* rhombohedral TaRe3S4Te4 in R3m: DFT (r2SCAN) lattice constant a 7.097 Å, lattice constant c 18.44 Å
* cubic MgTiAuAg in F-43m: DFT (r2SCAN) lattice constant a 6.497 Å
* zinc-blende gallium antimonide in F-43m, Mn-for-Ga substitution, on 1 of 16 sublattice sites: DFT (r2SCAN) lattice constant a 6.133 Å, mean distance from the doped site to its 4 nearest neighbours 2.665 Å, change in volume per atom 0.147 %
* HfSnSe2Te2 in P-3m1: r2SCAN+D3(BJ) lattice constant a 3.897 Å, lattice constant c 12.95 Å
* CaMg2Pd9 in P4/mmm: DFT (r2SCAN) lattice constant a 4.005 Å, lattice constant c 11.88 Å
* Ba3Pt7Pd2 in C2/m: DFT (r2SCAN) lattice constant a 9.630 Å, lattice constant b 5.560 Å, lattice constant c 9.623 Å
* tetragonal Sc5AgS8 in I-4m2: DFT (r2SCAN) lattice constant a 7.589 Å, lattice constant c 10.73 Å
* orthorhombic Ca2Cu3O5 in Cmmm: DFT (r2SCAN) lattice constant a 3.849 Å, lattice constant b 19.09 Å, lattice constant c 3.192 Å
* CV2 in P-3m1, Bi substituting for V, 5.56% Bi: DFT (r2SCAN) lattice constant a 2.901 Å, lattice constant c 4.609 Å, mean distance from the doped site to its 3 nearest neighbours 2.381 Å, change in volume per atom 4.126 %
* A15 niobium-germanium, Li-for-Ge substitution, doped with 25% lithium: DFT (r2SCAN) lattice constant a 5.154 Å, mean distance from the doped site to its 12 nearest neighbours 2.922 Å, change in volume per atom 0.380 %
* rhombohedral Ag3Al4 in R3m, Si-for-Al substitution (site 4 of 4), on 1 of 16 sublattice sites: DFT (r2SCAN) lattice constant a 2.896 Å, lattice constant c 47.31 Å, mean distance from the doped site to its 12 nearest neighbours 2.845 Å, change in volume per atom -0.470 %
* tetragonal CsLi2BaBr5 in P4/mmm, Gd-for-Ba substitution, on 1 of 4 sublattice sites: DFT (PBEsol) lattice constant a 5.199 Å, lattice constant c 9.945 Å, mean distance from the doped site to its 8 nearest neighbours 3.100 Å, change in volume per atom -2.261 %
* Ti5Hf2C2N5 in P-1: DFT (r2SCAN) lattice constant a 3.094 Å, lattice constant b 6.885 Å, lattice constant c 7.535 Å
* tetragonal dititanium carbide (Ti2C) in I41/amd, B-for-C substitution, on 1 of 8 sublattice sites: DFT (r2SCAN) lattice constant a 6.115 Å, lattice constant c 8.655 Å, mean distance from the doped site to its 6 nearest neighbours 2.157 Å, change in volume per atom 1.065 %
* rhombohedral Au2AgZn4 in R-3m: DFT (r2SCAN) lattice constant a 4.383 Å, lattice constant c 20.91 Å, density 10.93 g/cm³, mean distance to the nearest neighbour 2.591 Å, shortest distance between two atoms 2.558 Å
* NiSi2 in Fm-3m, Mo substituting for Ni, 1 in 16: DFT (r2SCAN) lattice constant a 5.408 Å, mean distance from the doped site to its 8 nearest neighbours 2.435 Å, change in volume per atom 1.601 %
* rhombohedral YB in R-3m, Ga-for-B substitution, on 1 of 14 sublattice sites: DFT (r2SCAN) lattice constant a 3.405 Å, lattice constant c 21.29 Å, mean distance from the doped site to its 3 nearest neighbours 2.174 Å, change in volume per atom 3.386 %
* ScTiCu4Al2 in Fddd, Hf substituting for Sc, 1 in 4: DFT (r2SCAN) lattice constant a 8.573 Å, lattice constant b 8.575 Å, lattice constant c 12.15 Å, mean distance from the doped site to its 14 nearest neighbours 2.829 Å, change in volume per atom 0.042 %
* hexagonal Zr3AlN2 in P63/mmc, C-for-N substitution, on 1 of 12 sublattice sites: DFT (r2SCAN) lattice constant a 3.240 Å, lattice constant c 19.78 Å, mean distance from the doped site to its 6 nearest neighbours 2.287 Å, change in volume per atom 0.595 %
* monoclinic In3Al3P5Sb in Pm, Cd-for-In substitution (next to 3 P and 1 Sb), on 1 of 6 sublattice sites: DFT (r2SCAN) lattice constant a 5.833 Å, lattice constant b 3.998 Å, lattice constant c 12.38 Å, mean distance from the doped site to its 4 nearest neighbours 2.602 Å, change in volume per atom -0.568 %
* tetragonal MgTmSn in I4/mmm: DFT (PBEsol) lattice constant a 4.370 Å, lattice constant c 15.97 Å, density 6.792 g/cm³, mean distance to the nearest neighbour 3.070 Å, shortest distance between two atoms 3.031 Å [measured: a = 4.332, c = 15.718 Å (powder X-ray diffraction)]
* hexagonal YbNi4B in P6/mmm, Pd-for-Ni substitution (6-fold site), on 1 of 24 sublattice sites: DFT (PBEsol) lattice constant a 4.922 Å, lattice constant c 6.861 Å, mean distance from the doped site to its 6 nearest neighbours 2.512 Å, change in volume per atom 1.240 %
* orthorhombic CoNi5Ge2 in Pbam, Zn-for-Ge substitution, on 1 of 8 sublattice sites: DFT (r2SCAN) lattice constant a 5.008 Å, lattice constant b 10.04 Å, lattice constant c 3.520 Å, mean distance from the doped site to its 12 nearest neighbours 2.507 Å, change in volume per atom 0.052 %
* hexagonal UPt3 in P63/mmc: DFT (PBEsol) lattice constant a 5.670 Å, lattice constant c 4.962 Å, density 19.79 g/cm³, mean distance to the nearest neighbour 2.818 Å, shortest distance between two atoms 2.812 Å [measured: a = 5.764, c = 4.899 Å (hexagonal MgCd3-type), density = 19.43 g/cm³ (DO19 type, X-ray density, X-ray diffraction)]